Simulation summary

Crystal, Symmetry, System, Functional, Remark, Atomic volume [Å³ per atom], observed
Ag₃Cu₂, C2/m, -, HSE06 hybrid DFT, -, 15.5, -
Al₃P₂As, I4̄m2, -, GFN1-xTB (tight binding), -, 21.5, -
chalcopyrite magnesium silicon diphosphide, -, at a pressure of 0.5 GPa, BEEF-vdW, -, 21.0, MgSiP2 (I-42d) at ambient pressure: volume = 20.65 Å³/atom (diffraction)
Fr₂RbBiH₃F₃, Fmm2, -, HSE12, -, 24.6, -
V₂MoRu, Fm3̄m, -, r2SCAN meta-GGA, -, 13.8, -
ordered Sn₀.₂Ge₀.₇Si₀.₁, P1, -, MACE-MPA-0 (machine-learned potential), -, 25.0, -
KLiMgTe₂, I4̄m2, -, WC, -, 30.2, -
TaNbN, P4/nmm, -, optPBE-vdW, -, 13.3, -
LaSeCl, Pnma, -, r2SCAN meta-GGA, -, 25.5, -
Ca₂CrMoO₈, I4̄m2, -, r2SCAN meta-GGA, -, 14.4, -
RuNiCuAl₃, P4mm, -, HSE06 hybrid DFT, -, 12.8, -
ordered Ge₀.₂Si₀.₈, I4̄m2, -, HSE06 hybrid DFT, -, 20.6, -
RuAl3, Pm-3n, -, SOGGA11, -, 14.8, -
Li₂PdIn, F4̄3m, -, DFT-LDA, -, 15.1, -
Sc2Pd2PBiO2, P4mm, -, HSE06 hybrid DFT, -, 17.0, -
inverse Heusler Fe2CoSi, F-43m, +0.75% biaxial strain in the (001) plane, HISS, doubtful, 11.8, -
Li3Sb, Pm-3n, -, DFT (PBEsol), -, 17.5, Li3Sb (Fm-3m): volume = 17.64 Å³/atom (diffraction)
alpha-zinc pyrovanadate, C2/c, under uniaxial strain of -1.5% in the [001] direction, MS-PBEl, doubtful: the cell may not be fully relaxed, 13.9, unstrained Zn2V2O7 (C2/m): volume = 12.71 Å³/atom (diffraction)
Hg₄SnPb₃S₄, P3m1, -, DFT (PBEsol), -, 26.1, -
lithium metagallate (LiGaO₂), I4̄2d, -, MACE-MPA-0 (machine-learned potential), -, 11.3, LiGaO2 (Pna21): volume = 10.75 Å³/atom (diffraction)
Rb2NaIrO6, Fm-3m, -, MS0, -, 15.2, -
BiSbV₂O₈, P2, -, r2SCAN meta-GGA, -, 16.1, -
SnHfNb₂S₈, P2/m, -, r2SCAN+D3(BJ), -, 21.3, -
Sr2AsCl, R-3m, -, vdW-DF2, -, 33.1, -
Al₂Ir, Pmmm, -, r2SCAN+D3(BJ)-ATM+SOC, -, 14.0, -
zirconium monogermanide (ZrGe), F4̄3m, -, SCAN, -, 28.5, -
Pd2CuSn, I4/mmm, -3% biaxial strain in the (010) plane, r2SCAN+SOC, -, 15.2, -
ordered PbS₀.₇₅Se₀.₂₅, Pmmn, -, DFT (PBEsol), -, 31.9, -
KLiSe, P6̄m2, -, r2SCAN meta-GGA, -, 25.9, KLiSe (P4/nmm): volume = 24.62 Å³/atom (diffraction)
chalcopyrite silver gallium disulfide, -, -, optB88-vdW, -, 22.6, volume = 21.30 Å³/atom (diffraction)
Mg3BN3, P4/mmm, +0.8% biaxial strain in the (001) plane, MACE-MPA-0 (machine-learned potential), -, 11.0, unstrained Mg3BN3 (P63/mmc): volume = 12.46 Å³/atom (diffraction)
VNbMoP₃, R3, (0001)-plane biaxial strain: -0.8%, SevenNet-0 (machine-learned potential), -, 14.6, -